Calculated properties

Q: What does DFT-PBEsol give for tetragonal TaCuGa2 (space group P4/mmm, tetragonal)?
A: The bulk elastic modulus is 161 GPa.

Task: estimate the HSE12 result for orthorhombic LaNi2Si (space group Pmmn, orthorhombic).
Answer: volume 17 Å3/atom
Measurements on LaNi2Si (R-3m) find a volume of 17.63 Å³/atom (293 K, diffraction).

Task: estimate the PET-MAD-S 1.6+D3(BJ) (machine-learned potential) result for trigonal CaZn5O6 (space group P31m, trigonal).
Answer: frequency of the lowest Γ-point optical mode (negative values denote imaginary frequencies) 96.38 1/cm, direction-averaged lattice contribution to the thermal conductivity at 300 K 12.85 W/m-K, lattice thermal conductivity perpendicular to the c axis at 300 K 11.85 W/m-K, lattice thermal conductivity parallel to c (300 K) 14.84 W/m-K and mean κ_lat of the monoisotopic crystal at T = 300 K 13.44 W/m-K

Q: What does PET-OMat-S (machine-learned potential) give for CaScZn4 (space group F-43m)?
A: The volume is 18 Å3/atom.

Q: What does DFT-PBEsol give for thortveitite-type indium digermanate (biaxially strained by +0.5% in the (001) plane) (remark: without LO-TO splitting)?
A: The top zone-centre optical mode is 976 1/cm.

Q: What does HSE12s give for orthorhombic SiGe2 (space group Pnnm, orthorhombic)?
A: The volume is 18 Å3/atom.

Task: estimate the PET-OMAD-S (machine-learned potential) result for tetragonal ordered PbGe0.5Sn0.5 (space group P-4m2, tetragonal).
Answer: enthalpy of formation 0.2 eV atom⁻¹

Task: estimate the DD-PBE0 result for trigonal Fr6Te2SeS (space group P3, trigonal).
Answer: calculated VBM–CBM gap 2.9 eV

Task: estimate the DFT-PBEsol result for orthorhombic Ag3NbO4 (space group Imm2, orthorhombic) (fixed In3NbO4 cell).
Answer: electronic density of states near the Fermi level (within about 0.2 eV) 0.291 states/eV per atom

Task: estimate the r2SCAN-L result for rhombohedral caesium hexachloroniobate(V) (CsNbCl6) (space group R-3, rhombohedral).
Answer: volume 29 Å3/atom

Task: estimate the GW (G₀W₀@HSE06) result for tetragonal NaBaTeF (space group P4/nmm, tetragonal).
Answer: calculated VBM–CBM gap 4.5 eV

Q: What does DFT-PBEsol give for monoclinic Rb3NaAuICl2 (space group Pm, monoclinic) (+1.5% [100]/[010] shear strain)?
A: The calculated VBM–CBM gap is 3.0 eV.

Q: What does SevenNet-l3i5 (machine-learned potential) give for Ag2NaInBr4 (space group P2/m) (remark: doubtful: it relaxed to a cell whose proportions differ from the given one's by over 8%)?
A: The enthalpy of formation is -0.8 eV atom⁻¹.

Q: What does DFT-PBEsol give for Ag2ZnSiS2TeSe (space group Cm)?
A: The volume is 23 Å3/atom.

Task: estimate the DFT-PBEsol result for tetragonal LiAg3I4 (space group I-42m, tetragonal).
Answer: directionally averaged hole effective mass (harmonic mean) 0.511 m₀, Hill-averaged shear modulus G_H 5.77 GPa, E_Hill 16.14 GPa, second-order elastic constant C11 30.58 GPa and second-order elastic constant C12 24.20 GPa

Task: estimate the DFT-r2SCAN result for CrB-type ZrAl (space group Cmcm, orthorhombic).
Answer: bulk elastic modulus 114 GPa